Computed values

Calculations on the (010) face of Cd5Se3Te2 (R3m) (8.8 Å film) with HSE06 yield a theoretical energy band gap of 2.12 eV. Measurements on CdSe0.6Te0.4 (hexagonal, P63mc) find a band gap of 1.55 eV (film, optical absorption).
With HSE06, we obtain for BeOSe (P213) a ρ_calc of 5.073 g/cc, an average nearest-neighbor distance of 1.910 angstrom, a unit-cell edge length a of 5.144 angstrom, a mean nearest-neighbour distance of O of 1.843 angstrom and a mean nearest-neighbour distance of Se of 1.843 angstrom.
Calculations on an atomically thin sheet of Ga4SSe3 (Pmc21) (2 layers) with r2SCAN+D4 (remark: doubtful) yield a VBM depth below vacuum of 5.90 eV.
Calculations on the (11-20) face of Al5As2P2Sb (R3m) (6.0 Å film) with LDA (remark: doubtful: it includes the strain energy of another functional's geometry) yield an E_surf of 0.92 J/m2.